Computed values

Calculations on Rb2AgCrI6 (space group P-3m1) (↑↓↑↓ spin stacking of (10-11) planes) with r2SCAN yield a density of 4.482 g/cm³ and a mean distance to the nearest neighbour of 3.020 Å.

Calculations on Pb2HgSSe2 (space group I4mm) with v2-sregTM yield a density of states within about 0.2 eV of the Fermi level of 0.136 states/eV per atom.

With AK13, we obtain for MgPb2Hg2Te5 (space group Imm2) a hole mass (harmonic mean over directions) of 0.739 m_e.

With r2SCAN+D3(BJ), we obtain for C22H18B2 (space group P2_1/c) (2 GPa) an electron effective mass of 1.58 m_e.

Calculations on Li4CdP2 (space group R-3m) with r2SCAN yield a volume of 19.0 Å³/atom.

With MACE-MPA-0 (machine-learned potential), we obtain for Ni4Pd3In3 (space group P2/m) a formation energy of -0.10 eV/atom.

With PBEsol, we obtain for MgScAlTe4 (space group I-4) a volume of 33.2 Å³/atom.

Calculations on In2B2As3Sb (space group Fmm2) (1 GPa) with LDA yield a density of states within about 0.2 eV of the Fermi level of 0.056 states/eV per atom.

Calculations on Be3Hg2S3Te2 (space group I-4m2) with HSE06 yield a calculated smallest direct gap of 1.111 eV.

Calculations on C18H12N4 (space group P-1) (biaxially strained by +1.5% in the (001) plane) with HSE06+D3 yield a volume of 11.0 Å³/atom. Experiment gives unstrained C18H12N4 (P-1) a volume of 11.19 Å³/atom (295 K, diffraction).

With PET-OMat-S (machine-learned potential), we obtain for ZrRu2Sn (space group Fm-3m) a shear modulus (Hill average) of 101.7 GPa, a Young's modulus (Hill average) of 258.3 GPa, an elastic constant C11 of 325.6 GPa, an elastic constant C12 of 118.9 GPa, an elastic constant C44 of 100.5 GPa and a Poisson's ratio (Hill average) of 0.271.

With r2SCAN, we obtain for MgZn3Se4 (space group Cm) (ordered Cm structure with 42% unlike-atom pairs) a volume of 23.6 Å³/atom.

With PBEsol, we obtain for Rb4CdZnSn2 (space group C2/m) (remark: without LO-TO splitting) a highest zone-center phonon of 218 cm-1.

Calculations on C12H8AgN5O3 (space group C2) (at 4.5 GPa) with LDA yield a hole mass (harmonic mean over directions) of 3.155 m_e.

With GW (G₀W₀@PBEsol), we obtain for Na2BrI (space group Imma) a calculated smallest direct gap of 5.675 eV.

Calculations on NbMnRuGa (space group F-43m) (-1.5% biaxial strain in the (001) plane) with PBEsol yield an orbital moment of the most magnetic element of 0.038 μB, an energy relative to the unstrained cell of 6.017 meV/atom and a mean in-plane stress, positive in tension of -4.629 GPa.